At the DFT-PBE level, V_Ca× in Ca₂Pt₃O₈ [R3̄m] (26 atoms/cell) shows a largest spin moment on one atom of 0.000 μB.

At the DFT (LDA) level, Y₂O₃ (yttrium sesquioxide) [R3̄c] (remark: doubtful: it includes the strain energy of another functional's geometry) shows a formation energy of -3.97 eV per atom. In the lab, Y2O3 (C) shows a formation enthalpy of -1905.3 kJ/mol (298 K).

According to vdW-DF-cx, V_K× in KMnO₂ [Pnma] (32 atoms/cell) has a net spin moment of the cell of 1 μB and a largest spin moment on one atom of 3.498 μB.

According to HSE03, Scᵢ× in MgScAlO₄ [R3m] (28-atom supercell, +0.5% in-plane biaxial strain, (0001)-oriented in the ordered crystal's frame) (remark: doubtful: the moment doesn't fit the electron count, so bands are partly filled on this k-mesh) has a theoretical widest gap near the Fermi level of 4.922 eV, a theoretical gap between filled and empty levels of 0.000 eV, a net spin moment of the cell of 0.504 μB and a largest spin moment on one atom of 0.330 μB.

According to DFT-PBEsol, WMoN [I-4m2] has a density of states within about 0.2 eV of the Fermi level of 0.656 states/eV per atom.

At the DFT-PBEsol level, a (112̄0)-oriented surface of hexagonal molybdenum monophosphide (8.0 Å thick film) shows a mean distance to the nearest neighbour of 2.398 Å, a distance between the film's outermost nuclei of 6.654 Å and a shortest distance between two atoms of 2.366 Å.

According to DFT-PBE, the (110) surface of zinc-blende CdSe [F-43m] (8.8 Å film) has a surface energy of 0.26 J/m².

At the DFT-PBEsol level, a (100)-oriented surface of Ag₂GeS₃ [Cmc2₁] (11.7 Å thick film) shows a mean distance to the nearest neighbour of 2.291 Å, a distance between the film's outermost nuclei of 9.642 Å and a shortest distance between two atoms of 2.176 Å.

At the AM05 level, V_Al× in AlScInN₃ [P3m1] (24 atoms per supercell, pure elements as reference) (remark: doubtful: it includes the strain energy of another functional's geometry) shows a formation energy of 7.45 eV.

At the DFT-PBE level, Ru₄CuAg₃ [R3̄m] shows a volume of 15.0 Å³ per atom.

At the PW91 level, the (11-20) surface of C3Si [R3m] (4.3 Å film) shows an electron affinity of 4.09 eV.

According to PET-OMAD-S (machine-learned potential), CsRb₃Cl₂Br₂ [I4/mmm] has a formation energy of -1.91 eV per atom.

At the DFT-r2SCAN level, Siᵢ× in Pd₂Pt₂GeSi₃ [Pm] (32 atoms/cell) shows a density of states within about 0.4 eV of the Fermi level of 0.267 states/eV per atom.

At the DFT-PBE level, the (110) surface of AlSb [F-43m] (10.9 Å film) shows an ionization energy of 4.82 eV. In the lab, it shows an ionisation energy of 5.22 eV ((110) face).

At the DFT-PBEsol level, PbSn₄Se₅ [I4/mmm] shows a bulk modulus of 56 GPa.

At the DFT-r2SCAN level, fluorite-type PtGa₂ [Fm3̄m] shows a lattice constant a of 5.935 Å. As measured, it has a = 5.92 Å (fluorite, 298 K).

According to LAK, the (001) surface of orthorhombic BaCl2 [Pnma] (4.7 Å film) has a theoretical band gap of 6.31 eV.

At the DFT-PBE level, CaMgH₄ [P2₁/m] shows a lowest optical phonon at the zone centre (negative if imaginary) of 106.1 cm⁻¹.

According to DFT-PBE, a (101)-oriented surface of BaCr₂As₂ [I4/mmm] (11.8 Å thick film) (remark: not the ground state) has a mean distance to the nearest neighbour of 2.623 Å, a distance between the film's outermost nuclei of 10.55 Å and a shortest distance between two atoms of 2.424 Å.

According to PET-OMat-S (machine-learned potential), ordered Sn₀.₇₅Si₀.₂₅C [P4̄3m] has a bulk modulus of 142 GPa.

At the PBE0@PBE level, CsGaS₂-mC16 [C2/c] shows a theoretical band gap of 5.01 eV.

At the PBE+rVV10L level, a nanosheet of ordered Sn₀.₅Ge₀.₅Se (remark: doubtful) shows an electron affinity of 3.76 eV.

At the r2SCAN+rVV10 level, a nanosheet of TiSnS₂Se₂ [P2/m] (thickness of 2 layers) shows a density of states within about 0.2 eV of the Fermi level of 0.175 states/eV per atom.

According to RPBE, a (100)-oriented surface of ordered TiGe₀.₅Si₁.₅ [C2] (8.4 Å thick film) has a density of states within about 0.2 eV of the Fermi level of 0.466 states/eV per atom.

At the PET-OMAD-S (machine-learned potential) level, a (001)-oriented surface of ST12 germanium (H-passivated thin film, t = 10.5 Å) shows a surface energy relative to the bulk and H2 molecules of 0.443 J/m².

According to DFT-PBEsol, a nanosheet of YCI has a density of states within about 0.4 eV of the Fermi level of 0.257 states/eV per atom.

At the DFT-PBE level, ZrTiO4 [P2/c] shows a static dielectric constant of 29.6. When ZrTiO4 (Pbcn) is measured, the static permittivity is 42 (ceramic, at 7 GHz).

At the DFT-PBE level, a (010)-oriented surface of Ga₂AlSbAs₂ [Imm2] (18.8 Å thick film) shows an electron affinity of 4.13 eV.

At the DFT-PBE level, B20 manganese silicide [P2₁3] shows a lattice constant a of 4.517 Å, a density of 5.984 g/cm³, a mean distance to the nearest neighbour of 2.279 Å and a shortest distance between two atoms of 2.279 Å. Measurements on it find a = 4.556 Å (diffraction) and a density of 5.9 g/cm³ (cubic).

At the DFT (LDA) level, the (111) surface of K2S [Fm-3m] (12.9 Å film) shows a surface energy of 0.29 J/m².

According to PET-OMAD-S (machine-learned potential), Li₃Ag₂ [P4/mmm] has a formation energy of -0.15 eV per atom.

According to DFT-PBEsol, a (112̄0)-oriented surface of GeSiCSn [R3m] (5.6 Å thick film) has a work function of 4.84 eV.